With PBEsol, we obtain for VW4Si10 [Fmmm, No. 69] (remark: without LO-TO splitting) a top zone-centre optical mode of 444 cm-1.

Calculations on ZrPd6Au2 [C2/m, No. 12] with SevenNet-0 (machine-learned potential) (remark: without LO-TO splitting) yield a top zone-centre optical mode of 154 cm-1.

Calculations on Ir2Co3 [I4/mmm] with PET-OMat-S (machine-learned potential) (remark: without LO-TO splitting) yield a top zone-centre optical mode of 240 cm-1.

Calculations on Fe2Hf3Si4 [C2/m, No. 12] with MACE-MPA-0 (machine-learned potential) (remark: without LO-TO splitting) yield a top zone-centre optical mode of 422 cm-1.

With PBEsol, we obtain for Hg2Zn3Se3Te2 [R3m] (remark: without LO-TO splitting) a top zone-centre optical mode of 217 cm-1.

When CuInS2 (I-42d) is measured, the highest zone-centre phonon is 328 cm⁻¹ (infrared spectroscopy). With PET-OMAD-S (machine-learned potential), we obtain for CuInS2 [Pnma] (remark: without LO-TO splitting) a top zone-centre optical mode of 357 cm-1.

With MACE-MPA-0 (machine-learned potential), we obtain for BaMnP2S8 [P-3, No. 147] (remark: without LO-TO splitting) a top zone-centre optical mode of 494 cm-1.

Calculations on Hf5TaFe4 [P4/mmm, No. 123] with PBEsol (remark: without LO-TO splitting) yield a top zone-centre optical mode of 244 cm-1.

With PET-OMat-S (machine-learned potential), we obtain for Zr3Fe [P4/mmm, No. 123] (remark: without LO-TO splitting) a top zone-centre optical mode of 195 cm-1.

With PBEsol, we obtain for Ti4FeRh [P4/mmm, No. 123] (remark: without LO-TO splitting) a top zone-centre optical mode of 346 cm-1.

Calculations on Ga6P5Sb [Cm, No. 8] with PBEsol (remark: without LO-TO splitting) yield a top zone-centre optical mode of 438 cm-1.

With PBEsol, we obtain for BaCu2Si [Pmmn, No. 59] (remark: without LO-TO splitting) a top zone-centre optical mode of 322 cm-1.